First-principles data

TaNbP2 [No. 156] by PBEsol (remark: doubtful) => density of states within about 0.2 eV of the Fermi level 0.410 states/eV per atom
MoSSe, 2D form by HSE06@PBE (remark: doubtful) => electron affinity 3.87 eV
Bi5SbSeTe8, 2D form, biaxial in-plane strain ε = +2% by MS2 => electron affinity 4.78 eV
anatase TiO2 [No. 141] by r2SCAN (remark: doubtful: it includes the strain energy of another functional's geometry) => energy relative to the Pnma structure -74.11 meV/atom
In5S5Cl [No. 11], (001)-plane biaxial strain: +2.25% by HSE06@PBE => calculated smallest direct gap 1.932 eV
In2Ga2S3Se [No. 156], (0001)-plane biaxial strain: +1.5% by HSE06@PBE => calculated smallest direct gap 1.288 eV
Sr2ZrRuO6 [I4/m], +0.5% uniaxial strain along [100] by LDA => density of states within about 0.2 eV of the Fermi level 0.302 states/eV per atom, spin polarisation near the Fermi level -75.91 %, largest spin moment on one atom 1.312 μB
Cd2Zn2S3Se [No. 156], (0001)-plane biaxial strain: -1.5% by PBEsol => lattice constant a 3.915 Å, lattice constant c 13.41 Å, density 4.950 g/cm³, mean distance to the nearest neighbour 2.398 Å, shortest distance from Zn to its first shell of neighbours 2.310 Å, longest distance from Zn to its first shell of neighbours 2.373 Å
CoAg [No. 187], -2.4% [11-20] uniaxial strain by EAM (force field) => energy relative to the unstrained cell 4.009 meV/atom, uniaxial stress, positive in tension -3.867 GPa
In3GaSe4 [No. 156], -0.5% [0001] uniaxial strain by r2SCAN+D3(BJ) => mean electron mass 0.11 electron masses
Pb3S2Se [No. 157] by PBEsol => density 6.495 g/cm³, mean distance to the nearest neighbour 2.870 Å, lattice constant a 8.669 Å, lattice constant c 6.008 Å, mean distance from the Pb site to its 4 nearest neighbours 2.912 Å
2H-CuInO2, (11-20)-plane biaxial strain: +1.6% by PBEsol => volume 13.9 Å³ per atom [experiment: unstrained CuInO2 (R-3m): volume 13.60 Å³/atom (diffraction)]
Ta3Nb3Sb2 [No. 25] by PBE => energy of formation -0.19 eV per atom
AlSb [No. 8], P1 starting geometry by LDA (remark: doubtful: it includes the strain energy of another functional's geometry) => energy of formation 0.07 eV per atom [experiment: AlSb (zincblende, F-43m): formation enthalpy -50.4 kJ/mol (298.15 K)]
Cu2AlGaS4 [No. 82], -3% equibiaxial strain in (001), other strain components zero by PET-OMAD-S (machine-learned potential) => energy relative to the unstrained cell 20.21 meV/atom, mean in-plane stress, positive in tension -6.388 GPa
orthorhombic Sr2Si [Pnma], +1.5% biaxial strain in the (010) plane by PET-MAD-S 1.6 (machine-learned potential) => energy relative to the unstrained cell 2.736 meV/atom, mean in-plane stress, positive in tension 0.885 GPa
Al2NP [No. 156] by LDA => bulk modulus 119 GPa
Rb5AuSe3 [No. 189] by PBE => energy of formation -0.84 eV per atom
MoReS4, 2D form, biaxial in-plane strain ε = +3% by MACE-MPA-0 (machine-learned potential) => energy relative to the unstrained cell 32.37 meV/atom, mean in-plane stress, positive in tension 5.354 N/m
Pb5CdS4Se2 [No. 38] by LDA => volume 24.9 Å³ per atom
B2 NiGa [Pm-3m] by PBE => density of states within about 0.2 eV of the Fermi level 0.452 states/eV per atom, mean Fermi velocity 6.749 10⁵ m/s, Drude plasma energy (mean over directions) 7.049 eV, resistivity times mean free path, ρλ (mean over directions) 7.210 10⁻¹⁶ Ω m²
HgZnTe2 [No. 115], uniaxial ε_[110] = -2.25%, ε_⊥ = 0 by Stillinger-Weber (force field) (remark: without LO-TO splitting) => top optical phonon 266 cm⁻¹
NbW2MoS8 [No. 156], (0001)-plane biaxial strain: +1% by PBE+D3(BJ) (remark: doubtful) => density of states within about 0.4 eV of the Fermi level 0.188 states/eV per atom
rhombohedral KNbO3 [No. 160] by PBE (remark: doubtful) => hole mass (harmonic mean over directions) 1.691 m_e
Ge2SeS [Pmc21] by GW (G0W0@PBE) => calculated band gap 1.21 eV [experiment: Ge2SeS (alloy, Pnma): band gap 1.38 eV (polarised absorption and photoreflectance)]
Au3Cu3In2 [No. 38] by r2SCAN => density of states within about 0.2 eV of the Fermi level 0.322 states/eV per atom
Cs3RbF4 [No. 65] by PBE => lattice constant a 8.537 Å, lattice constant b 12.07 Å, lattice constant c 4.263 Å, density 4.237 g/cm³, mean distance to the nearest neighbour 2.987 Å, shortest distance from Rb to its first shell of neighbours 2.956 Å
Hf2Ni3Si4 [No. 64], (001)-plane biaxial strain: +3% by LAK => density of states within about 0.4 eV of the Fermi level 0.385 states/eV per atom
WMoTe4 [No. 187] by rev-vdW-DF2 (remark: doubtful) => hole mass (harmonic mean over directions) 1.429 m_e
Ba2LuAg3O6 [No. 123] by SevenNet-l3i5 (machine-learned potential) => volume 17.4 Å³ per atom
Li4CoCuIn2 [No. 160] by PBEsol => volume 14.7 Å³ per atom
LiNi3O2F6 [No. 14] by PBE+U => energy of formation -1.90 eV per atom